Computed values

PET-OMat-S (machine-learned potential) gives HfV3Si2C2 (P3m1) a volume of 12.4 Å^3/atom. optB88-vdW predicts that K3Ca2F7 (potassium calcium fluoride) (I4/mmm) has a volume of 18.0 Å^3/atom. PET-MAD-S 1.6+D3(BJ) (machine-learned potential) predicts that ordered MgSe0.125S0.125Te0.75 (Pm) (uniaxial [010] strain of +2%) has a volume of 30.8 Å^3/atom. HSE06 gives intermetallic V2Pd8NiRu (C2/m) (uniaxial [010] strain of +1.6%) a volume of 14.0 Å^3/atom. Measurements on ScAg4 (I4/m) find a volume of 17.58 Å³/atom (diffraction). r²SCAN+SOC predicts that intermetallic ScAg4 (I4/m) has a volume of 17.7 Å^3/atom. LDA gives ScLa (P-6m2) a volume of 27.1 Å^3/atom. optPBE-vdW predicts that AgIn3As2S2 (P-4m2) (at 3 GPa) has a volume of 26.3 Å^3/atom. rMS-RPBEl gives intermetallic HfZrIn (P4/nmm) a volume of 23.0 Å^3/atom. Experimentally, SrBi2O6 (P-31m) at ambient pressure has a volume of 15.77 Å³/atom (diffraction). MACE-MPA-0 (machine-learned potential) predicts that SrBi2O6 (strontium bismuth oxide) (P-31m) (at a pressure of 3 GPa) has a volume of 16.1 Å^3/atom. r2SCAN predicts that tetrapalladium sulfide (P-421c) (uniaxial [100] strain of +3.6%) has a volume of 15.1 Å^3/atom. MACE-MPA-0 (machine-learned potential) predicts that AlPbO3 (aluminum lead oxide) (P-31m) has a volume of 16.3 Å^3/atom. Experiment gives WB2 (P63/mmc) a volume of 8.91 Å³/atom (diffraction). HSE06 gives hP12-tungsten diboride (P63/mmc) a volume of 9.1 Å^3/atom. r2SCAN gives InAlN2 (Pmm2) a volume of 12.8 Å^3/atom. PET-OMAD-S (machine-learned potential) gives intermetallic MgHfPd2 (Fm-3m) a volume of 16.7 Å^3/atom. SG4 predicts that Ag2SnSTe2 (P3m1) has a volume of 23.0 Å^3/atom. MACE-MPA-0 (machine-learned potential) gives Pb7Se4Te3 (R3m) a volume of 32.4 Å^3/atom. PBEsol predicts that intermetallic Zn3PtGa4 (P4/mmm) has a volume of 15.6 Å^3/atom. LDA gives SnGeS4 (I-4) (+4.5% biaxial strain in the (100) plane) a volume of 24.7 Å^3/atom. PET-OMAD-S (machine-learned potential) predicts that Ga4Al3N3Sb4 (R3m) has a volume of 20.1 Å^3/atom. HSE06 predicts that Mg3La3AlGa2Si3 (C2) has a volume of 23.6 Å^3/atom. r2SCAN predicts that ZnHg3Se4 (Amm2) has a volume of 27.7 Å^3/atom. r²SCAN+D3(BJ)-ATM+SOC predicts that intermetallic TaW2Mo (Immm) (at a pressure of 16 GPa) has a volume of 15.4 Å^3/atom. r2SCAN gives InAlP2 (P-4m2) (+1.5% biaxial strain in the (100) plane) a volume of 23.5 Å^3/atom. Experiment gives Si (Ia-3) a volume of 18.26 Å³/atom (diffraction). optPBE-vdW predicts that BC8 silicon has a volume of 18.8 Å^3/atom.